compound, space group, system, functional, remark, highest phonon wavenumber at q = 0 (without LO–TO splitting) [cm^-1], experiment
BaCaHf2O6, Amm2, -, SevenNet-0 (machine-learned potential), without LO-TO splitting, 769, -
B₆Ba, #221, "biaxial ε_∥ = -2.4%, (110) plane", PET-OMAD-S+D3(BJ) (machine-learned potential), without LO-TO splitting, 1197, -
Ag₂CoRu, #225, -, SevenNet-l3i5 (machine-learned potential), without LO-TO splitting, 192, -
HfIn₃N₄, #221, -, PBEsol, without LO-TO splitting, 471, -
AgAuBa₂P₂, #187, -, PET-OMat-S (machine-learned potential), without LO-TO splitting, 203, -
trigonal Se, -, -, r2SCAN, without LO-TO splitting, 246, "highest zone-centre phonon = 233 cm⁻¹ (trigonal, vibrational spectroscopy)"
Cu₂HfSc, #123, "ε_[100] = +1%, uniaxial", r2SCAN, without LO-TO splitting, 221, -
TiCu, P-6m2, -, EAM (force field), doubtful: it relaxed to a cell whose proportions differ from the given one's by over 8%; without LO-TO splitting, 282, -
Ti2NbAl5, Pmm2, -, PET-OMAD-S (machine-learned potential), without LO-TO splitting, 351, -
Al₂InN₃, #139, in the unit cell of Sc₂InN₃, PET-OMat-S (machine-learned potential), without LO-TO splitting, 585, -
TiSi, Cmmm, +0.5% uniaxial strain along [001], PET-OMat-S (machine-learned potential), without LO-TO splitting, 365, -
CdZnTe2, P3m1, -3% biaxial strain in the (0001) plane, bond-order (force field), without LO-TO splitting, 237, -
Cl₂NaTl, #123, -, PBEsol, without LO-TO splitting, 186, -
IrMoSi, #216, -, optB88-vdW, without LO-TO splitting, 274, -
AlLuN₃Sc, #44, -, PET-OMat-S+D3(BJ) (machine-learned potential), without LO-TO splitting, 625, -
AgNi, #166, -, EAM (force field), without LO-TO splitting, 225, -
HgZn3Se4, P3m1, -, PBEsol, without LO-TO splitting, 232, -
tetrataenite (FeNi), -, "biaxial ε_∥ = +2%, (001) plane", EAM (force field), without LO-TO splitting, 523, -
CuInO, #67, -, PBE, without LO-TO splitting, 620, -
Hf3Ru3As2P, P-6, -, PET-MAD-S 1.6 (machine-learned potential), without LO-TO splitting, 344, -
BaCaZr2O6, I-42m, -, rigid-ion Morse (force field), without LO-TO splitting, 931, -
O₆ScSr₂Ta, #123, -, SevenNet-0 (machine-learned potential), without LO-TO splitting, 772, -
AlCu, #59, -, r2SCAN, without LO-TO splitting, 356, -
rhombohedral GeSe, R3m, "+2% biaxial strain in the (0001) plane, other dimensions held", PBEsol, without LO-TO splitting, 118, "unstrained GeSe (gamma, hexagonal layered, P63mc): highest zone-centre phonon = 269 cm⁻¹ (Raman spectroscopy)"